Computed values

According to HISS, LaHO₂ (space group P2₁/m) has a calculated minimum direct band gap of 6.441 eV.
At the EV93 level, C₆H₆Se₄ (space group P2₁) shows a conduction-band effective mass of 2.23 m_0.
According to PET-OMat-S+D3(BJ) (machine-learned potential), AlHg₂LiSe₄ (space group I4̄) has a bulk modulus B0 of 44 GPa.
At the MS-B86bl level, InPdZrMg (space group F4̄3m) shows a volume of 19.4 Å3/atom.
At the HSE06+D3 level, coronene (C₂₄H₁₂) shows a calculated minimum direct band gap of 3.264 eV. Experiment gives C24H12 (P21/c) an optical gap of 2.8 eV (film, 100 nm, electron energy-loss spectroscopy).
At the HSE06+D3(BJ) level, V₃S₅Se (space group P3m1) shows a calculated band gap of 0.00 eV.
According to MACE-MPA-0 (machine-learned potential), carbon (C) (space group C2/m) (+0.5% strain applied along the [100] axis) has a volume of 6.1 Å3/atom. Experimentally, unstrained C (Fd-3m) has a volume of 5.67 Å³/atom (diffraction).
According to DFT-r2SCAN, Mo₃NP (space group Cmcm) has an E_f of -0.34 eV atom⁻¹.
At the DFT-PBEsol level, Ti2Mo5 (space group C2/m) shows a volume of 15.3 Å3/atom.
At the DFT-r2SCAN level, FeRbCl₃ (space group Pm3̄m) shows a S-wave velocity of the polycrystalline material of 2.531 km/s and a Debye temperature from elastic constants of 290.6 K.
At the DFT-PBEsol level, CoAl₂Ru₂ (space group R3m) (keeping the Ru₂Rh₂Co lattice) shows a near-Fermi-level density of states (DOS, window half-width ≈ 0.2 eV) of 0.913 states/eV per atom, a spin polarization near the Fermi level of -0.29 % and a highest spin moment of any atom of 0.695 μB.
At the LDA (VWN) level, nickel (Ni) shows a near-Fermi-level density of states (DOS, window half-width ≈ 0.2 eV) of 1.705 states/eV per atom, a Fermi velocity averaged over the Fermi surface of 2.781 10⁵ m/s, a spin polarization near the Fermi level of -79.74 % and a highest spin moment of any atom of 0.640 μB. When it is measured, the ordered moment is 0.62 μB (for Ni, neutron scattering).
At the OFR2 level, Ti3Ir2NiPb2Si (space group Amm2) (remark: doubtful: it includes the strain energy of another functional's geometry) shows an E_f of -0.40 eV atom⁻¹.
At the PET-OMAD-S (machine-learned potential) level, BeAs₂ (space group C2/c) (pressure: 8 GPa) shows a volume of 17.1 Å3/atom.
At the MVS level, RbKLiP (space group P21/m) (remark: doubtful) shows a directionally averaged hole effective mass (harmonic mean) of 5.044 m_0.
According to HSE12s, Cu₁₀Pd₄CoFe (space group C2/m) has a calculated band gap of 0.00 eV.
At the WC level, NiPtCo₂Fe₆ (space group P4mm) shows a near-Fermi-level density of states (DOS, window half-width ≈ 0.2 eV) of 0.853 states/eV per atom, a spin polarization near the Fermi level of -42.11 % and a highest spin moment of any atom of 2.841 μB.
At the BEEF-vdW level, Ta11W (space group Cmmm) shows a calculated band gap of 0.00 eV.
At the MACE-MPA-0 (machine-learned potential) level, AlTa₅ (space group Cmmm) (+0.75% strain applied along the [010] axis) shows a volume of 17.7 Å3/atom.
According to DD-r2SCANH, CClF3 (space group Cmc21) has a calculated band gap of 12.35 eV.
At the PBEsol+SOC level, Co₆BGa₂ (space group P6̄2m) ((0001)-layered antiferromagnetic order) shows a magnetization M of 0.00 μB/atom.
According to PET-OMat-S (machine-learned potential), AlIn₅N₄P₂ (space group P3m1) (+1% strain applied along the [112̄0] axis) has an E(ε) − E(0) of 0.434 meV per atom and a uniaxial stress (tension positive) of 0.813 GPa.
At the DFT-HSE06 level, Sn2In2Te5 (space group P-3m1) (P-3m1 order with 29% unlike pairs) shows a calculated band gap of 0.00 eV.
According to BEEF-vdW, Al₄Cu₂WNb (space group C2) has a volume of 15.0 Å3/atom.